Computed values

Formula; Space group; Case; Functional; Volume [Å³ per atom]; lab value
Ti₆ZnSn intermetallic; P4/mmm; -; r2SCAN meta-GGA; 17.0; -
MnFeIr2Co2In2; P-4m2; P-4m2 order with 33% unlike pairs; SevenNet-0 (machine-learned potential); 14.8; -
A15 trichromium silicide; -; (001) plane strained biaxially by +1%; SCAN; 11.2; unstrained Cr3Si (Pm-3n): volume 11.81 Å³/atom (diffraction)
UPdAu₄ intermetallic; F-43m; -; r2SCAN meta-GGA; 19.0; -
Hf₂Ge (hafnium germanide); I4/mcm; uniaxial strain ε = +3% along [110]; HSE06 hybrid DFT; 19.7; -
K₂CdSiTe₄; I-42m; I-42m atomic arrangement with 100% mixed pairs; r2SCAN meta-GGA; 33.7; -
rutile titanium(IV) oxide; P4₂/mnm; -; SevenNet-l3i5 (machine-learned potential); 10.7; volume 10.41 Å³/atom (diffraction)
Sc₃InAl₂N₆ (scandium indium aluminum nitride); Amm2; uniaxial strain ε = +1.2% along [010]; r2SCAN meta-GGA; 10.8; -